First-principles data

Task: estimate the WC result for Cs2MgH4 (space group I4/mmm, #139).
Answer: volume 19 Å³/atom
Measurements on Cs2MgH4 (Pnma) find a volume of 23.59 Å³/atom (diffraction).

Task: estimate the r²SCAN result for Ba3As2P (space group P-62m).
Answer: volume 35 Å³/atom

Task: estimate the r²SCAN result for MgCd2WO6 (space group R3, #146) (under 5 GPa pressure).
Answer: volume 11 Å³/atom

Q: What does r²SCAN give for W3Rh5 (space group Amm2, #38) (under 4.5 GPa pressure)?
A: The volume is 14 Å³/atom.

Task: estimate the PET-OMAD-S (machine-learned potential) result for CaCd2Zn2Se5 (space group R3m, #160).
Answer: volume 27 Å³/atom

Q: What does r²SCAN give for YNaSSe (space group Cmmm)?
A: The volume is 24 Å³/atom.

Task: estimate the rVV10 result for InGa2Te2Se (space group Cm, #8).
Answer: volume 32 Å³/atom

Task: estimate the MS2 result for MnP-type nickel monosilicide (space group Pnma, #62) (uniaxial [010] strain of +2.25%).
Answer: volume 12 Å³/atom
Measurements on unstrained NiSi (Pnma) find a volume of 12.09 Å³/atom (diffraction).

Task: estimate the r²SCAN+D4 result for InGaAl4N3P3 (space group Cm, #8).
Answer: volume 16 Å³/atom

Task: estimate the SevenNet-l3i5 (machine-learned potential) result for MgZnPtO4 (space group Imma, #74).
Answer: volume 11 Å³/atom

Q: What does HSE give for Ga3AlN2As2 (space group Cm, #8)?
A: The volume is 16 Å³/atom.

Task: estimate the LDA+U result for BeCd2S3 (space group P-3m1, #164).
Answer: volume 17 Å³/atom

Task: estimate the GGA-PBEsol result for CaTi2Pt2 (space group I4/mmm, #139).
Answer: volume 20 Å³/atom

Q: What does BEEF-vdW give for HfSiC2 (space group Pmn21)?
A: The volume is 11 Å³/atom.

Q: What does HISS+SOC give for MgGeP2 (space group I-42d) (-1% biaxial strain in the (100) plane)?
A: The volume is 22 Å³/atom.

Q: What does optPBE-vdW give for GeBi2Te4 (space group R-3m, #166)?
A: The volume is 34 Å³/atom.
Measurements on it find a volume of 29.61 Å³/atom (diffraction).

Q: What does rev-vdW-DF2 give for tin monotelluride (space group Pnma, #62) (under 2 GPa pressure)?
A: The volume is 30 Å³/atom.
Experimentally, SnTe (Fm-3m) at ambient pressure has a volume of 31.45 Å³/atom (diffraction).

Task: estimate the rVV10 result for laitakarite (Bi4Se3).
Answer: volume 32 Å³/atom
In the lab, it shows a volume of 30.08 Å³/atom (diffraction).

Task: estimate the r²SCAN result for BaCa2P2 (space group P-3m1, #164) (uniaxial [11-20] strain of +1.5%).
Answer: volume 31 Å³/atom

Q: What does SevenNet-0 (machine-learned potential) give for Cs3La3S3Te2Se (space group Cm, #8)?
A: The volume is 37 Å³/atom.

Q: What does GGA-PBEsol give for BeRuTi2 (space group P4/mmm, #123)?
A: The volume is 13 Å³/atom.

Q: What does BEEF-vdW give for beryllium telluride (space group P4_2/mnm, #136)?
A: The volume is 24 Å³/atom.

Q: What does HSE06+D3(BJ) give for Bi2Sb2S3Te3 (space group R-3m, #166)?
A: The volume is 27 Å³/atom.

Q: What does GGA-PBEsol give for LaAgTe (space group P4/nmm)?
A: The volume is 28 Å³/atom.

Task: estimate the HSE result for ordered Sn0.4Si0.4Ge0.2 (space group R3m, #160) (uniaxial [0001] strain of -0.8%).
Answer: volume 26 Å³/atom

Task: estimate the GGA-PBEsol result for L21 TiRu2Ge.
Answer: volume 14 Å³/atom

Task: estimate the CHGNet 0.3.0 (machine-learned potential) result for Na2Rh (space group Fm-3m, #225).
Answer: volume 26 Å³/atom

Task: estimate the r²SCAN result for Ge4SnSSe4 (space group R3m, #160) (uniaxial [1-100] strain of +0.75%).
Answer: volume 24 Å³/atom

Q: What does PBE0 give for monoclinic Cu2SiS3 (space group Cc, #9)?
A: The volume is 18 Å³/atom.

Task: estimate the rev-vdW-DF2 result for TeSe2 (space group C2/m, #12) (remark: doubtful: it relaxed to a cell whose proportions differ from the given one's by over 8%).
Answer: volume 28 Å³/atom

Task: estimate the r²SCAN+SOC result for La2PtCuZn4 (space group Amm2, #38).
Answer: volume 19 Å³/atom

Q: What does BLYP+D3(BJ) give for HgO (space group P3221) (+1.5% biaxial strain in the (11-20) plane)?
A: The volume is 17 Å³/atom.
In experiments on unstrained HgO (Imm2), the volume is 16.13 Å³/atom (diffraction).